formula; symmetry; system; theory; remark; result; measured
anhydrous sodium tetraborate; I41cd; -; r2SCAN, for one domain at 0 K; -; magnitude of the longitudinal piezoelectric coefficient d33 along c 17.5 pC/N; -
Mg2VCO2; I4/mmm; -; r2SCAN meta-GGA; -; cell volume per atom 9.2 Å³ per atom; -
TbZnSn; P63/mmc; -; r2SCAN meta-GGA; 4f moments left out; net spin moment 0.00 μB/atom; -
rhombohedral germanium(II) selenide; R3m; temperature: 300, bands: hse06, carriers: holes, doping: 19; strained cells' stresses (r2SCAN+rVV10); -; longitudinal modulus M passed to AMSET 76 GPa; -
CsAgCuTaTe4; Pma2; -; r2SCAN meta-GGA; -; bulk elastic modulus 14 GPa; -
LuB12; Fm-3m; -; r2SCAN meta-GGA; -; cell volume per atom 7.9 Å³ per atom; -
wurtzite cadmium(II) selenide; P63mc; -; r2SCAN+rVV10; -; "crystallographic density Dx 5.59 g/cc; formation energy with respect to competing phases -376 meV per atom; cohesive energy 2.74 eV atom⁻¹"; density 5684 kg/m³ (hexagonal, single crystal, 298 K), cohesive energy 2.46 eV per atom (Born-Haber cycle)
LuBiIn2Mo2O12; P2/c; temperature: 300; Boltzmann equation in PET-MAD, on a structure that the potential relaxed and DFT didn't; -; "Tr(κL)/3 at room temperature (BTE, ML interatomic potential) 2.01 W/m·K; isotropic average of κl at room temperature in the absence of isotopic disorder (MLFF-based Boltzmann transport calculation) 2.02 W/m·K; mode-averaged relative phonon linewidth ⟨Γ/ω⟩ (MLFF + BTE, 300 K) 3.73 %; off-diagonal fraction κOD/κL at room temperature (phonon Boltzmann transport, MLFF) 25.58 %; relative weight of the four-phonon channel in the scattering of phonons that carry heat, from MLIP-based Boltzmann transport at room temperature 7.1 %; phonon mean-free-path at a normalised accumulated thermal conductivity of 0.5 at room temperature (Peierls–Boltzmann equation, ML interatomic potential) 11.8 nm"; -
KTlSn2O6; Fm-3m; -; r2SCAN+rVV10; -; net spin moment 0.00 μB/atom; -
TlV2O5; P21/c; -; r2SCAN+U; -; cell volume per atom 16.1 Å³ per atom; -
CaCd2P2; P-3m1; -; DD-r2SCANH with spin-orbit coupling; -; calculated VBM–CBM gap 1.78 eV; band gap 1.58 eV (powder, photoluminescence)
TiNb5SnTe; Pmm2; -; r2SCAN+rVV10; -; bulk elastic modulus 171 GPa; -
Pt3Cu2In3; Cmcm; (010) slab; r2SCAN meta-GGA; -; electron work function 4.30 eV; -
Ag3HgVO4; P1; -; r2SCAN meta-GGA; -; cell volume per atom 15.4 Å³ per atom; -
Be2Ga2O5; Ima2; (301) surface; r2SCAN meta-GGA; -; surface energy σ 1.06 J m⁻²; -
Hf2Ta; P-3m1; -; r2SCAN meta-GGA; -; "G 30 GPa; Young's modulus E 83 GPa"; -